TeO3 in R-3c, -3% biaxial strain in the (0001) plane; r2SCAN (remark: doubtful: two programs disagree under PBEsol); a 4.788 Å; lattice parameter c 13.31 Å; average nearest-neighbor distance 1.909 Å; shortest bond length from Te to its first coordination sphere 1.909 Å; largest Te–ligand distance in the first coordination shell 1.909 Å; relative change in the (0001) interplanar spacing 1.906 % [expt.: unstrained TeO3 (R-3c): a = 4.901, c = 13.03 Å (powder X-ray diffraction)]